At the GFN1-xTB (tight binding) level, a 2D slab of WMoS₄ (+4% equibiaxial in-plane strain) shows a lowest optical phonon at the zone centre (negative if imaginary) of 107.0 cm⁻¹.

At the PET-OMat-S (machine-learned potential) level, anatase (TiO₂) (biaxial ε_∥ = +1%, (001) plane) shows an energy relative to the unstrained cell of 2.123 meV/atom and a mean in-plane stress, positive in tension of 2.877 GPa.

At the MS2 level, LaBiAl₂O₆ in I-42m shows a calculated band gap of 2.57 eV.

According to DFT-PBE, CoNi₃Si₈ in R-3m (biaxial ε_∥ = +0.5%, (0001) plane) has a lattice constant a of 3.844 Å, a lattice constant c of 37.36 Å, a density of 4.790 g/cm³, a mean distance to the nearest neighbour of 2.325 Å, a shortest distance from Si to its first shell of neighbours of 2.285 Å and a longest distance from Si to its first shell of neighbours of 2.713 Å.

According to DFT-PBEsol, SnW2SiO8 in Imm2 has a density of states within about 0.4 eV of the Fermi level of 0.438 states/eV per atom.

According to GLLB-SC, ZnSiN₂ in R3m (biaxial ε_∥ = -2%, (0001) plane) has a calculated band gap of 1.84 eV.

At the PET-OMat-S (machine-learned potential) level, MoGe in P213 (on the lattice of RuGe) (remark: without LO-TO splitting) shows a highest zone-center phonon of 330 cm-1.

At the optB88-vdW level, Pt2SSeTe2 in Pm (+1% biaxial strain in the (001) plane) shows a volume of 23.6 Å³/atom.

According to DFT-PBEsol, a 2D slab of CuBr (lattice parameters set to CuI values) has a hole mass (harmonic mean over directions) of 2.002 m_e.

According to DFT-PBE, NbWMoSi₆ in Fmm2 has a density of states within about 0.2 eV of the Fermi level of 0.284 states/eV per atom.

At the DFT-PBEsol level, C54 TiSi₂ (biaxial ε_∥ = +1.5%, (001) plane) shows a density of states within about 0.2 eV of the Fermi level of 0.372 states/eV per atom.

At the PBEsol+U level, TaSbO₅ in Amm2 shows an electron effective mass of 0.49 m_e.

At the DFT-PBE level, In4Ga4P5As3 in Cm (Cm order with 58% unlike pairs) shows a formation energy of -0.29 eV/atom.

According to DFT-PBEsol, Ba₃ZrTi₂O₉ in Amm2 has an electron effective mass of 0.65 m_e.

According to revTPSS, Ni₂PF in P3m1 has a density of states within about 0.2 eV of the Fermi level of 0.622 states/eV per atom and a mean Fermi velocity of 1.887 10⁵ m/s.

According to DFT-PBEsol, Sr2HfTiO6 in Pmm2 (-1.2% biaxial strain in the (001) plane) has an electron effective mass of 1.97 m_e.

According to PET-MAD-S 1.6 (machine-learned potential), monoclinic TiO in C2/m (biaxially strained by -3% in the (001) plane, cell otherwise fixed) has an energy relative to the unstrained cell of 31.47 meV/atom and a mean in-plane stress, positive in tension of -16.99 GPa.

According to PBE0@PBE, Ge3Si3N8 in R3 (-1.6% biaxial strain in the (10-10) plane) has a calculated band gap of 5.47 eV.

According to optB88-vdW, CoPtNi₂Si₄ in Pm (+2% uniaxial deformation along [001], cell otherwise fixed) has a density of states within about 0.2 eV of the Fermi level of 0.292 states/eV per atom.

According to DFT (r2SCAN), W₂MoSi₆ in C222 (biaxial ε_∥ = -0.8%, (100) plane) has a volume of 13.2 Å³/atom.

According to PBE+U, Gd₃GeSi in Cmmm has a magnetic moment of 4.65 μB/atom.

According to DFT-PBE, Si₂GeSn in P3m1 (biaxial ε_∥ = +1.2%, (10-10) plane) has a volume of 25.4 Å³/atom.

At the SevenNet-l3i5 (machine-learned potential) level, Nd₂O₂Se in P-3m1 (remark: not the ground state) shows a volume of 19.7 Å³/atom. Experiment gives it a volume of 19.12 Å³/atom (diffraction).

At the DFT-PBE level, Mo₆IrAu in Pm-3 (remark: without LO-TO splitting) shows a highest zone-center phonon of 241 cm-1.